{"formula": "Fe1 Ni1 Pd1 Pt1", "sg": "P4/mmm, tetragonal", "xc": "vdW-DF-cx", "DOS near EF (about ±0.2 eV) [states/eV per atom]": 0.900, "spin polarization P close to the Fermi level [%]": -58.64, "largest local magnetic moment (spin contribution) [μ_B]": 3.054}
{"formula": "α-bismuth triborate", "sg": "C2, monoclinic", "case": "biaxial ε∥ = +0.75%, (100) plane", "experiment": "unstrained BiB3O6 (C2): highest zone-centre phonon 1484 cm⁻¹ (single crystal, 300 K, polarized infrared reflectivity)", "xc": "PET-MAD-S 1.6 (machine-learned potential)", "remark": "doubtful: it relaxed to a cell whose proportions differ from the given one's by over 8%; without LO-TO splitting", "highest phonon wavenumber at q = 0 (without LO–TO splitting) [cm^-1]": 1435}
{"formula": "Nb2AlC MAX phase", "sg": "P63/mmc, hexagonal", "case": "biaxial ε∥ = +0.8%, (11-20) plane", "experiment": "unstrained Nb2AlC (P63/mmc): a = 3.107, c = 13.888 Å (X-ray diffraction), density 6.5 g/cm³", "xc": "PBEsol", "lattice parameter a [angstrom]": 3.104, "unit-cell edge length c [angstrom]": 13.95, "density [g/cm3]": 6.455, "average nearest-neighbour interatomic distance [angstrom]": 2.345, "shortest bond length from C to its first coordination sphere [angstrom]": 2.169, "longest C bond length in the first coordination shell [angstrom]": 2.179}
{"formula": "ordered Ga0.5In0.5Sb", "sg": "F-43m, cubic", "xc": "PBEsol", "density [g/cm3]": 5.622, "average nearest-neighbour interatomic distance [angstrom]": 2.705, "lattice parameter a [angstrom]": 12.65}
{"formula": "MnCo3", "sg": "Pm-3m", "experiment": "Co0.75Mn0.25 (alloy, Fm-3m): saturation moment per atom 0.5 μB (magnetisation)", "xc": "PBE", "net magnetization [Bohr magnetons per atom]": 0.0}
{"formula": "Al3 As1 P2", "sg": "Pmm2, orthorhombic", "case": "strained +1.2% in shear between [001] and [100]", "xc": "PBE", "average nearest-neighbour interatomic distance [angstrom]": 2.398, "shortest bond length from P to its first coordination sphere [angstrom]": 2.380, "longest P bond length in the first coordination shell [angstrom]": 2.406}
{"formula": "Al4 S2 Se1 Te1", "sg": "P3m1, trigonal", "xc": "PBE+D3(BJ)", "volume [Å³/atom]": 24}
{"formula": "ReMoS4", "sg": "P-3m1", "xc": "PBE+D3(BJ)", "DOS near EF (about ±0.4 eV) [states/eV per atom]": 0.465}
{"formula": "anti-CdI2-type Ti2O", "sg": "P-3m1", "case": "-4.5% biaxial strain in the (0001) plane", "xc": "GFN1-xTB (tight binding)", "volume [Å³/atom]": 12}
{"formula": "Al2 In1 P3", "sg": "P3m1, trigonal", "case": "under 4 GPa pressure", "xc": "PBE", "lowest Γ-point phonon frequency excluding acoustic modes (imaginary reported as negative) [cm^-1]": 59.41, "orientationally averaged electronic relative permittivity εr,∞": 8.751}
{"formula": "Al3 As1 B2 N6", "sg": "P3m1, trigonal", "case": "under 6 GPa pressure", "xc": "rev-vdW-DF2", "volume [Å³/atom]": 9}
{"formula": "Sr2FeB6O12", "sg": "P-1", "xc": "PBE+U", "net magnetization [Bohr magnetons per atom]": 0.2}
{"formula": "Ge1 Si2", "sg": "P3m1, trigonal", "xc": "GW (G0W0@PBE)", "calculated Eg [eV]": 0.9}
{"formula": "As1 Ga1 In1 Sb1", "sg": "P3m1, trigonal", "case": "biaxial ε∥ = -1%, (0001) plane", "xc": "PET-MAD-S 1.6 (machine-learned potential)", "volume [Å³/atom]": 28}
{"formula": "Al1 Ga1 In1 P3", "sg": "P3m1, trigonal", "xc": "PET-MAD-S 1.6 (machine-learned potential)", "elastic tensor component C44 [GPa]": 33.63}
{"formula": "PtFeCo", "sg": "I4mm", "xc": "MACE-MPA-0 (machine-learned potential)", "remark": "doubtful: it relaxed to a cell whose proportions differ from the given one's by over 8%", "formation energy per atom [eV/atom]": -0.1}
{"formula": "Cu3VSe2S2", "sg": "Cmm2", "case": "-2.4% biaxial strain in the (010) plane", "xc": "PBE", "direction-averaged hole mass mh (harmonic mean) [mₑ]": 0.616, "strain energy Es [meV/atom]": 6.426, "mean in-plane normal stress in the tension-positive convention [GPa]": -1.976}
{"formula": "SnGeSTe", "sg": "R3m", "xc": "PBEsol", "calculated Eg [eV]": 0.2}
{"formula": "Ga7AlP3As5", "sg": "Cm", "case": "+1.6% biaxial strain in the (001) plane, other dimensions held", "xc": "GFN1-xTB (tight binding)", "strain energy Es [meV/atom]": 5.097, "mean in-plane normal stress in the tension-positive convention [GPa]": 2.131}
{"formula": "tetragonal lithium metaborate", "case": "-1.5% uniaxial deformation along [001], cell otherwise fixed", "xc": "PBEsol", "strain energy Es [meV/atom]": 1.432, "uniaxial normal stress (compression negative) [GPa]": -3.445}
{"formula": "Ba2GaTaO6", "sg": "Fm-3m", "xc": "PBEsol", "remark": "without LO-TO splitting", "highest phonon wavenumber at q = 0 (without LO–TO splitting) [cm^-1]": 789}
{"formula": "NaSr2OsS6", "sg": "Fm-3m", "case": "at 3 GPa", "xc": "PBEsol", "lattice parameter a [angstrom]": 9.433, "density [g/cm3]": 4.596, "average nearest-neighbour interatomic distance [angstrom]": 2.511, "shortest bond length from Na to its first coordination sphere [angstrom]": 2.430, "longest Na bond length in the first coordination shell [angstrom]": 2.430, "ΔV/V0 [%]": -4.700}
{"formula": "YLu3Ni4Sb4", "sg": "P-43m", "case": "at 12 GPa", "xc": "PBEsol", "volume [Å³/atom]": 18}
{"formula": "Ge1 O6 Si1 Zr1", "sg": "P2, monoclinic", "xc": "HSE06@PBE", "calculated Eg [eV]": 6.4}
{"formula": "Ag3 K1 O2", "sg": "P-3m1, trigonal", "xc": "revPBE", "formation energy per atom [eV/atom]": -0.4}
{"formula": "Hf2 La1 Na1 O6", "sg": "P4/mmm, tetragonal", "xc": "MACE-MPA-0 (machine-learned potential)", "shear modulus (VRH average) [GPa]": 79.46, "Hill-averaged Young's modulus [GPa]": 206.8, "elastic tensor component C11 [GPa]": 318.4, "elastic tensor component C12 [GPa]": 79.97, "elastic tensor component C13 [GPa]": 108.8, "elastic tensor component C33 [GPa]": 331.4}
{"formula": "ordered Sb2Se1.5Te1.5", "sg": "Pmn21, orthorhombic", "case": "biaxial ε∥ = +1%, (010) plane", "xc": "LDA", "remark": "doubtful: the gap is so narrow that the bands may be inverted", "direction-averaged hole mass mh (harmonic mean) [mₑ]": 0.620}
{"formula": "rock-salt hafnium carbide", "sg": "Fm-3m, cubic", "case": "-3% uniaxial deformation along [001], cell otherwise fixed", "xc": "PBE", "DOS near EF (about ±0.2 eV) [states/eV per atom]": 0.138, "strain energy Es [meV/atom]": 20.95, "uniaxial normal stress (compression negative) [GPa]": -18.11}
{"formula": "zinc-blende mercury selenide", "sg": "F-43m, cubic", "experiment": "volume 28.15 Å³/atom (diffraction)", "xc": "PBE", "volume [Å³/atom]": 31}
{"formula": "MoRe2O9", "sg": "P4/mmm", "xc": "PBEsol", "DOS near EF (about ±0.4 eV) [states/eV per atom]": 0.168}
{"formula": "Ga1 In3 S1 Se3", "case": "nanosheet, under an in-plane biaxial strain of -0.75%", "xc": "PBE", "electron affinity [eV]": 4.2}
{"formula": "Bi3 In1 Se1 Te5", "sg": "Cm, monoclinic", "xc": "PET-OMAD-S (machine-learned potential)", "volume [Å³/atom]": 32}